According to r²SCAN, Al₄N₃P [Cm] has a volume of 12.5 Å³ per atom. At the LDA level, K₂LiNaS₂ [C2] shows a volume of 23.8 Å³ per atom. At the r²SCAN level, SnMoY [P4/nmm] shows a volume of 22.5 Å³ per atom. According to MS2, CdGeSe₂ [P4/mmm] has a volume of 22.1 Å³ per atom. At the PET-MAD-S 1.6 (machine-learned potential) level, GaAl2N3 [P31m] shows a volume of 10.7 Å³ per atom. According to PET-OMat-S (machine-learned potential), RhZrTi₂ [P4/mmm] has a volume of 17.3 Å³ per atom. According to GGA-PBEsol, Nb₄Ti [R3̄m] has a volume of 17.3 Å³ per atom. At the HSE level, AgNb₂ [Fmmm] shows a volume of 17.6 Å³ per atom. At the LDA level, CuRuScMg [F4̄3m] shows a volume of 14.8 Å³ per atom. At the rMS-RPBEl level, Ga₄Ti₂Lu [I4/mmm] (+3.6% uniaxial strain parallel to [001]) shows a volume of 17.7 Å³ per atom. At the LDA level, VMo [Pm-3m] shows a volume of 13.7 Å³ per atom. At the HSE level, Zn₅Ti [P2/m] shows a volume of 15.0 Å³ per atom. According to GGA-PBEsol, zinc-blende AlN (-1% uniaxial strain parallel to [111]) has a volume of 10.4 Å³ per atom. In experiments on unstrained AlN (P63mc), the volume is 10.43 Å³/atom (diffraction). At the MS2 level, Ca₄H₇F [P4̄3m] shows a volume of 13.3 Å³ per atom. According to r²SCAN, PdRu₃Zr₂Si₃ [Amm2] has a volume of 15.2 Å³ per atom. According to r2SCAN+rVV10, tetradymite Bi₂Te₂S has a volume of 31.8 Å³ per atom. Experiment gives it a volume of 32.29 Å³/atom (diffraction).